Simulation summary

DFT-HSE06 predicts that TiP$_{2}$Se$_{3}$S$_{3}$ (P$\bar{1}$) has a calculated least direct gap of 2.08 eV.

optB86b-vdW predicts that In$_{2}$ZrBr$_{6}$ (Fm$\bar{3}$m) has a formation energy of -1.11 eV/atom.

r2SCAN+rVV10 predicts that AgAu2I3 (Cmc21) has a volume of 32.7 Å³/atom.

DFT-r2SCAN gives RbPF$_{6}$ (Cmc2$_{1}$) a magnetic moment of 0.00 μB/atom.

DFT-r2SCAN predicts that Sr$_{3}$Ru$_{8}$Ge$_{8}$ (C222) (without spin polarization) has a density of 6.75 g/cm³, a cohesive energy of 4.92 eV/atom and a states at Fermi level of 0.28 per eV per atom.

DFT-r2SCAN predicts that Gd$_{3}$Pd$_{6}$Si$_{4}$ (Cmmm) has a bulk modulus of 128 GPa.

r2SCAN+U predicts that KVF$_{3}$ (R$\bar{3}$m) has a volume of 14.6 Å³/atom. Experiment gives KVF3 (Pm-3m) a volume of 14.10 Å³/atom (diffraction).

r2SCAN+rVV10 gives RbNaPb$_{2}$S$_{3}$ (Cc) a bulk modulus of 15 GPa.

DFT-r2SCAN gives SrPtSn2Sb (I4mm) a volume of 26.7 Å³/atom.

DFT-HSE06 predicts that SBr$_{2}$ (Cc) has a calculated band gap of 2.09 eV.

DFT-r2SCAN gives Na$_{3}$NiO$_{3}$ (Pc) a density of 3.08 g/cm³, an energy above competing phases of 28 meV/atom and a cohesive energy of 3.70 eV/atom.

DFT-r2SCAN gives Ru2MoSb (I4/mmm) a calculated band gap of 0.00 eV.